Calculated properties

## Li5Be2N3 in #2
a learned potential, on a structure that the potential relaxed and DFT didn't results
V_MLIP (MLIP-relaxed geometry, not DFT-relaxed): 8.94 Å3/atom
formation energy from a machine-learning potential on its own relaxed structure without DFT relaxation: -0.717 eV/atom
energy relative to competing phases from a machine-learning potential, on a geometry optimized with the potential but not with DFT: 63 meV per atom

## FeO in #71
r²SCAN+U+rVV10 results
calculated minimum direct energy gap: 2.01 eV

## KPdAlCl6 in #11
r²SCAN+rVV10 results
atomic volume: 27 Å3/atom

## Cs2CuInCl6 in #187
r²SCAN+rVV10 results
atomic volume: 27 Å3/atom

## La5Au2Sn in #140
PBE results
atomic volume: 31 Å3/atom

## Mn5Cl12 in #2
r²SCAN+U results
atomic volume: 23 Å3/atom

## Cs2CdMnCl6 in #123
HSE06 results
HSE06 band gap reduction on ferromagnetic spin alignment: 0.58 eV
E_g (HSE06, FM): 2.80 eV

## TlAgCd2Se4 in #121
r²SCAN+rVV10 results
atomic volume: 29 Å3/atom

## KB2PO6 in #9
r2SCAN results
atomic volume: 11 Å3/atom

## K2CaSiO4 in I-4
r2SCAN results
magnetic moment per atom: 0.0 μB per atom

## MgZn2BeTe4 in I-4
HSEsol results
calculated minimum direct energy gap: 2.77 eV
theoretical density: 5.09 g/cm³
formation energy ΔE_cp relative to the most competing phases: 28 meV per atom

## Cs5Co2O7 in #4
r²SCAN+U results
remark: the magnetic order is undecided
maximum local moment m_max: 2.87 μB
magnetisation μ_0M: 0.00 T
min(E_non-FM) − E_FM: -121 meV per magnetic atom

## KSmS2 in #166
r2SCAN results
theoretical density: 3.89 g/cm³
formation energy ΔE_cp relative to the most competing phases: -189 meV per atom

## Tc3Rh in #194
r2SCAN results
formation energy per atom: -0.2 eV/atom

## CoZrF6 in #47
r²SCAN+U results
maximum local moment m_max: 2.66 μB
magnetisation μ_0M: 0.00 T
min(E_non-FM) − E_FM: -15 meV per magnetic atom

## La5B2N6 in #12
r2SCAN results
theoretical density: 6.56 g/cm³
formation energy ΔE_cp relative to the most competing phases: -9 meV per atom
atomization energy per atom: 6.21 eV/atom
electronic DOS g(E_F): 0.09 per eV per atom
experimental value: La5B2N6 (monoclinic): density = 6.55 g/cm³ (X-ray density)

## RbPaF6 in #67
r2SCAN results
atomic volume: 18 Å3/atom
experimental value: volume = 17.73 Å³/atom (diffraction)

## BaCu2As4 in #139
r²SCAN+rVV10 results
atomic volume: 22 Å3/atom

## monoclinic Cu2SiS3 in #9
r2SCAN results
formation energy ΔE_cp relative to the most competing phases: 6 meV per atom

## Hf6CoGa2 in #189
PBE results
magnetic moment per atom: 0.0 μB per atom

## SrMn2O4 in #14
r²SCAN+U+rVV10 results
magnetic moment per atom: 0.0 μB per atom

## MgHSCl in #186
HSE06 results
calculated band gap: 4.8 eV

## UPd2Ge2 in #139
r2SCAN results
formation energy per atom: -0.6 eV/atom

## LaAuOTe in #129
r²SCAN+rVV10 results
atomic volume: 22 Å3/atom

## Ta2NbN3 in #189
PBEsol, Reuss's bound at 300 K results
PBEsol Reuss bulk modulus K_R at 300 K: 344 GPa

## CsScS2 in #122
r²SCAN+rVV10 results
theoretical density: 3.07 g/cm³
formation energy ΔE_cp relative to the most competing phases: 137 meV per atom
atomization energy per atom: 4.65 eV/atom

## Pb3Th2Si3O13 in #173
r2SCAN results
formation energy per atom: -2.8 eV/atom

## K3P in #165
GW (G0W0@r²SCAN) results
calculated band gap: 1.0 eV

## Co6NiRh in Fm-3m
r2SCAN results
magnetic moment per atom: 1.6 μB per atom

## Co3SbN in #227
PBEsol results
remark: the magnetic order is undecided
maximum local moment m_max: 0.15 μB
magnetisation μ_0M: 0.09 T
abs(P(E_F)): 48 %
min(E_non-FM) − E_FM: 3 meV per magnetic atom

## ClF in #8
r²SCAN+rVV10 results
atomic volume: 21 Å3/atom

## VMoO5 in #85
r²SCAN+U results
calculated minimum direct energy gap: 1.85 eV
experimental value: optical gap = 0.9 eV (direct allowed extrapolation, lower of two edges, photoacoustic spectroscopy)